Computed values

Calculations on rhombohedral CdZn5S6 (R3m) (uniaxial [0001] strain of +1%) with MACE-MPA-0 (machine-learned potential) yield an E(ε) − E(0) of 0.712 meV atom⁻¹ and a σ (uniaxial, tension positive) of 1.082 GPa.

With r2SCAN meta-GGA, we obtain for Ba2CaWO6 (I4/m) (-1.5% biaxial strain in the (110) plane) a unit cell dimension c of 8.337 Å, a calculated density of 6.759 g/cm3, an average nearest-neighbor distance of 2.130 Å, a shortest Ca–X distance (X in the first shell) of 2.248 Å, a maximum first-shell Ca–neighbour separation r_max of 2.323 Å and a perpendicular strain ε⊥ along the (110) normal of 0.938 %. Measurements on unstrained Ba2CaWO6 (I4/m) find a = 5.937, c = 8.402 Å (diffraction).

With GGA-PBE, we obtain for Sr2ZrTiO6 (P4/mmm) (remark: without LO-TO splitting) a highest Γ-point phonon frequency of 786 cm-1.

Calculations on chalcopyrite ZnGeAs2 with HSE03 yield a computed band gap Eg of 0.88 eV. When it is measured, the band gap is 1.15 eV (chalcopyrite, at Γ).

With SevenNet-0 (machine-learned potential), we obtain for orthorhombic ordered Sc0.8Al0.2N (Immm) a wavenumber of the lowest-lying optical phonon at the Brillouin zone centre (negative if imaginary) of -133.7 cm-1.

Calculations on cubic YbSe (Fm-3m) (keeping the YbS lattice) with r2SCAN0 yield a computed min. direct gap of 1.654 eV.

With PBE0@PBE, we obtain for a two-dimensional crystal of ordered W0.5Mo0.5Se2 (+3% in-plane biaxial strain) an E_vac − E_CBM of 3.60 eV.

Calculations on Sr2NbTiO6 (P4/mmm) with PW91 yield a computed band gap Eg of 0.00 eV.

Calculations on monoclinic HfZrSi3Ge (Cm) with optB88-vdW yield a computed band gap Eg of 0.00 eV.

Calculations on wurtzite InAs (P63mc) (+2.4% biaxial strain parallel to (11-20)) with SevenNet-l3i5 (machine-learned potential) yield an E(ε) − E(0) of 8.995 meV atom⁻¹ and an average in-plane normal stress (+ tensile, − compressive) of 2.018 GPa.

Calculations on tetragonal Mn4AuZn3 (P4/mmm) (uniaxial [100] strain of +1%) with GGA-PBEsol yield a computed band gap Eg of 0.00 eV.

With GGA-PBE, we obtain for monoclinic MnZn2Te3 (Cm) a lattice constant a of 7.611 Å, a lattice constant b of 13.22 Å, a unit cell dimension c of 4.367 Å, a calculated density of 5.245 g/cm3, an average nearest-neighbor distance of 2.682 Å and a lattice angle β of the conventional cell of 125.0 °.